Computed values

* rock-salt SrO in Fm-3m, +0.8% biaxial strain in the (001) plane: PBEsol εs 20.3 [experiment: unstrained SrO (Fm-3m): static permittivity 13.3 (273 K, dielectric measurement at 2 MHz)]